Calculated properties

In7As6Sb (R3m, rhombohedral) was studied in PBEsol, where its atomic volume equals 29.1 A^3/atom. CdZn4S5 (P3m1, trigonal) ((0001)-plane biaxial strain: -2%) was studied in SevenNet-l3i5+D3(BJ) (machine-learned potential), where its strain energy E_s equals 6.637 meV/atom and its average of the two in-plane principal stresses (tension taken as positive) equals -2.645 GPa. Within PBE+U, Rb2Cr2Sb2O7 (C2/m, monoclinic) is found to have an atomic volume of 20.7 A^3/atom. SrAlS2F (P4/mmm, tetragonal) was studied in PET-MAD-S 1.6 (machine-learned potential), where its frequency of the lowest Γ-point optical mode (negative values denote imaginary frequencies) equals 107.0 1/cm. When MoSSe (P3m1) is measured, the band gap is 1.96 eV (film, 1 layer, 13 K, scanning tunnelling spectroscopy). MoSSe (P6_3mc, hexagonal) was studied in B3PW91, where its calculated bandgap energy equals 1.64 eV. Si4Ge3C (P-43m, cubic) ((001)-plane biaxial strain: +3%) was studied in GFN1-xTB (tight binding), where its atomic volume equals 20.0 A^3/atom. HgZnSTe (R3m, rhombohedral) (P = 2 GPa) was studied in PET-OMat-S (machine-learned potential), where its atomic volume equals 27.1 A^3/atom. BaSrTiSnO6 (Pmmm, orthorhombic) was studied in PBEsol, where its cell length a equals 4.026 Å, its b equals 5.661 Å, its lattice constant c equals 5.684 Å, its volumetric mass density equals 6.250 g/cc and its ⟨d_NN⟩ equals 2.145 Å. Pb2TiNbO6 (P4/mmm, tetragonal) (P = 5 GPa) was studied in PBEsol, where its dilatation ΔV/V equals -2.463 %. Within LDA, BeCd4Zn3Te8 (Pm, monoclinic) ((100)-plane biaxial strain: -2%) is found to have an atomic volume of 28.4 A^3/atom. TaCoAl4 (R-3m, rhombohedral) was studied in AM05, where its calculated bandgap energy equals 0.00 eV. Experiment gives GeTe (R3m) a formation enthalpy of -49.5 kJ/mol, or -0.2565 eV/atom (powder, 298 K). germanium(II) telluride (F-43m, cubic) was studied in rVV10, where its heat of formation equals 0.15 eV atom⁻¹.